First-principles data

Within PBE+D3(BJ), Al1 As3 B2 in P$\bar{6}$m2 is found to have a volume per atom of 17.5 Å³/atom.

Within rVV10, Mo1 S3 Se1 Sn1 in P3m1 (under 1.5 GPa pressure) is found to have a volume per atom of 21.2 Å³/atom.

Within SevenNet-l3i5 (machine-learned potential), C1 Hf1 N1 Nb1 in R3m is found to have a volume per atom of 11.7 Å³/atom.

beryllium in P6$_{3}$/mmc was studied in PBE, where its volume per atom equals 8.0 Å³/atom. As measured, Be (P63/mmc) has a volume of 8.11 Å³/atom (diffraction).

Al1 Ga1 O6 Sc2 in P$\bar{6}$m2 (-0.8% uniaxial strain parallel to [0001]) was studied in PBEsol, where its volume per atom equals 10.6 Å³/atom.

Within PBEsol, NbNiAl2 in I-4m2 (+3% biaxial strain in the (001) plane) is found to have a volume per atom of 14.8 Å³/atom.

Al1 C1 Ta1 Ti1 in P$\bar{3}$m1 (P$\bar{3}$m1 ordering, 0% unlike pairs) was studied in PBEsol, where its volume per atom equals 13.9 Å³/atom.

β-quartz GeO2 in P6222 was studied in PBE, where its volume per atom equals 16.9 Å³/atom. Experiment gives GeO2 (P42/mnm) a volume of 9.26 Å³/atom (diffraction).

zircon-type lutetium orthovanadate was studied in r2SCAN, where its volume per atom equals 12.7 Å³/atom. As measured, it has a volume of 12.80 Å³/atom (298 K, diffraction).

Within PBEsol, Al1 N2 Y1 in P$\bar{3}$m1 is found to have a volume per atom of 11.3 Å³/atom.

Au in Fm-3m was studied in PBE, where its volume per atom equals 18.2 Å³/atom. In experiments on it, the volume is 16.96 Å³/atom (diffraction).

Al1 As3 Ga2 in Cm was studied in PBEsol, where its volume per atom equals 23.0 Å³/atom.